Simulation summary

Compound & Space group & System & Method & Remark & Result & measured \\
\hline
CuBi2CrO6 & No. 12 & - & HSE06 & doubtful & computed band gap 1.1 eV & - \\
zinc telluride & - & +6.75% shear strain between [001] and [110] & LDA & - & energy relative to the unstrained cell 13.47 meV/atom; shear stress 2.352 GPa & - \\
BeAg2GeTe4 & I-42m & - & WC & - & density of states within about 0.2 eV of the Fermi level 0.290 states/eV per atom & - \\
In3AlP2As2 & Amm2 & +1% uniaxial strain along [001] & PET-OMAD-S (machine-learned potential) & without LO-TO splitting & top optical phonon 362 cm-1 & - \\
InAlPSb & No. 160 & -2.4% biaxial strain in the (0001) plane & PET-MAD-S 1.6 (machine-learned potential) & - & mean lattice thermal conductivity at 300 K 12.55 W/(m K); lattice thermal conductivity across the c axis at 300 K 14.14 W/(m K); lattice thermal conductivity along the c axis at 300 K 9.368 W/(m K); mean lattice thermal conductivity at 300 K with a single isotope of each element 12.59 W/(m K) & - \\
K5RbOTe2 & No. 107 & - & MS0 & - & mean electron mass 0.36 m_e & - \\
Y2AgGe & Amm2 & on the lattice of Y2AgSi & MS-PBEl & - & density of states within about 0.2 eV of the Fermi level 0.649 states/eV per atom; mean Fermi velocity 2.829 10⁵ m/s & - \\
Hf3ZrN & No. 221 & - & r²SCAN & - & lowest optical phonon at the zone centre (negative if imaginary) 112.3 cm⁻¹; electron-phonon coupling constant λ 0.458; electrons' mean free path at 300 K 4.241 nm & - \\
MoPAs & No. 36 & - & r²SCAN+rVV10 & - & energy of formation -0.5 eV/atom & - \\
TiGeSi & No. 123 & - & PBEsol & - & resistivity times mean free path, ρλ (along c) 9.302 10⁻¹⁶ Ω m² & - \\
SrAg5Ga & No. 119 & - & SevenNet-l3i5 (machine-learned potential) & - & elastic constant C44 15.53 GPa; Poisson's ratio (Hill average) 0.406; longitudinal speed of sound in a polycrystal 3.177 km/s; transverse speed of sound in a polycrystal 1.263 km/s; elastic Debye temperature 155.3 K & - \\
trigonal BaSi2 & P-3m1 & at 1 GPa & r²SCAN & - & bulk modulus 60 GPa & BaSi2 (Pnma): bulk modulus 27.94 GPa (powder, high-pressure X-ray diffraction) \\
CdAlSiN3 & P21 & +1.5% biaxial strain in the (100) plane & PBEsol & - & computed smallest direct gap 2.704 eV & - \\
In4AlN5 & No. 160 & - & PET-OMAD-S (machine-learned potential) & - & shear modulus (Hill average) 55.07 GPa; Young's modulus (Hill average) 146.1 GPa; elastic constant C11 223.8 GPa; elastic constant C12 99.41 GPa; elastic constant C13 87.36 GPa; elastic constant C33 270.5 GPa & - \\
Mg2Zn3Se4Te & No. 160 & -3.6% uniaxial strain along [1-100] & HSE06 & - & mean transverse strain 1.105 % & - \\
ScSb3Se4Te2 & No. 6 & - & LDA & - & energy of formation -0.5 eV/atom & - \\
SnGe4Si7 & P3m1 & - & GFN1-xTB (tight binding) & - & shear modulus (Hill average) 35.24 GPa; Young's modulus (Hill average) 91.54 GPa; elastic constant C11 126.6 GPa; elastic constant C12 56.02 GPa; elastic constant C13 43.02 GPa; elastic constant C33 145.8 GPa & - \\
CdV2Te4 & No. 12 & on the lattice of MgV2Te4 & PBEsol & - & net moment 0.6 μB/atom & - \\
Heusler Co2MnTi & No. 225 & - & PET-OMat-S (machine-learned potential) & - & volume 12 Å³/atom & - \\
Li3Zn & No. 225 & - & HSE06 & - & density of states within about 0.2 eV of the Fermi level 0.393 states/eV per atom; mean Fermi velocity 8.588 10⁵ m/s & - \\
Pd3PtAg2Ga2 & No. 107 & - & r²SCAN & - & computed band gap 0.0 eV & - \\
BeZn2Se3 & No. 156 & at 1 GPa & r²SCAN+D4 & - & volume 20 Å³/atom & - \\
Sr4As2ClBr & No. 10 & +2% biaxial strain in the (100) plane & PET-MAD-S 1.6 (machine-learned potential) & - & volume 33 Å³/atom & - \\
PbZn3Se3Te & No. 156 & - & r²SCAN & - & computed band gap 0.9 eV & - \\
Ti2WIn & No. 123 & +1% uniaxial strain along [110] & optB86b-vdW & - & density of states within about 0.2 eV of the Fermi level 0.671 states/eV per atom; mean Fermi velocity 3.290 10⁵ m/s; energy relative to the unstrained cell 0.990 meV/atom; uniaxial stress, positive in tension 1.939 GPa & - \\
TiNbRu3Al & Amm2 & - & MACE-MPA-0 (machine-learned potential) & - & volume 15 Å³/atom & - \\
Cd3ZnS3Te & No. 6 & -1% biaxial strain in the (010) plane & DD-r²SCANH & - & computed band gap 2.3 eV & - \\
AsSeCl & No. 12 & at 2 GPa & r²SCAN+D3(BJ) & without LO-TO splitting & top optical phonon 286 cm-1 & - \\
NbW & No. 65 & - & HSE06 & - & volume 17 Å³/atom & - \\
MgHg6Se5Te2 & No. 160 & - & r²SCAN+rVV10+SOC & doubtful: the gap is so narrow that the bands may be crossed or inverted & computed smallest direct gap 0.096 eV & - \\
B3 beryllium sulphide & - & +2% uniaxial strain along [110] & PBEsol & - & computed smallest direct gap 5.386 eV & - \\
ScIn2AlN4 & No. 10 & - & PBEsol & - & long-wavelength refractive index (mean over directions) 2.942 & - \\